{"compound": "strontium gallium phosphide SrGaP", "space_group": "Cmcm", "system": "temperature: 300, grain: 20", "method": "HSE", "remark": "without scattering by electrons; metallic, and in good metals electrons carry most of the heat; the lattice part leaves out scattering by electrons, so may be too high", "lattice thermal conductivity in its best direction at 300 K by the Boltzmann equation in HSE06 [W/(m K)]": 6.70, "mean lattice thermal conductivity with one isotope of each element at 300 K by the Boltzmann equation in HSE06 [W/(m K)]": 5.88, "lattice thermal conductivity along a at 300 K by the Boltzmann equation in HSE06 [W/(m K)]": 6.63, "lattice thermal conductivity along b at 300 K by the Boltzmann equation in HSE06 [W/(m K)]": 4.21, "lattice thermal conductivity along c at 300 K by the Boltzmann equation in HSE06 [W/(m K)]": 6.70}
{"compound": "Ga4SnAs2Se", "space_group": "I-42m", "method": "r2SCAN+rVV10", "density [g/cm³]": 5.32, "energy above competing phases [meV/atom]": 58, "cohesive energy [eV/atom]": 3.38}
{"compound": "scandium titanium nitride Sc2Ti2N3", "space_group": "C2/m", "system": "(201) surface plane", "method": "r²SCAN", "work function [eV]": 3.06}
{"compound": "ullmannite-type PdSbSe", "method": "r²SCAN", "mean ε2 of the transitions between bands from 800 to 2500 nm": 33.0, "mean absorption of a small sphere in water from 700 to 1350 nm [μm² per μm³]": 6.1, "mean absorption of a small sphere in water from 400 to 700 nm [μm² per μm³]": 12.6}
{"compound": "Mg-Ag compound Mg5Ag2", "space_group": "Ibam", "method": "r²SCAN", "density [g/cm³]": 3.95, "energy above competing phases [meV/atom]": 30, "cohesive energy [eV/atom]": 2.16, "states at Fermi level [per eV per atom]": 0.35}
{"compound": "Al2Te2O5(TeO3)2", "space_group": "P1", "method": "HSE", "remark": "without LO-TO splitting", "highest zone-center phonon [cm⁻¹]": 927}
{"compound": "CaSn(BO3)2", "space_group": "R-3", "method": "r²SCAN", "density [g/cm³]": 4.17, "energy above competing phases [meV/atom]": -16, "cohesive energy [eV/atom]": 6.11, "experiment": "density = 4.22 g/cm³ (nordenskioldine, dolomite type, calculated from cell, X-ray)"}
{"compound": "cadmium beryllium selenide CdBe3Se4", "space_group": "R3m", "system": "(11-20) surface plane", "method": "r²SCAN", "surface energy [J/m²]": 0.27}
{"compound": "Nb2MoOs", "space_group": "Fm-3m", "method": "r²SCAN", "bulk modulus [GPa]": 260}
{"compound": "rock-salt NaCl", "method": "r2SCAN+rVV10", "volume [Å³ per atom]": 21.4, "experiment": "volume = 22.43 Å³/atom (diffraction)"}
{"compound": "Ga2Ge2O7", "space_group": "P21/c", "method": "HSE", "calculated least direct gap [eV]": 4.48}
{"compound": "thallium copper zirconium telluride Tl2Cu2ZrTe4", "space_group": "C222", "method": "phonons at Γ and the response to a field (r2SCAN+rVV10)", "static permittivity, as AMSET was given it": 26.5, "polar phonon's effective energy [meV]": 7}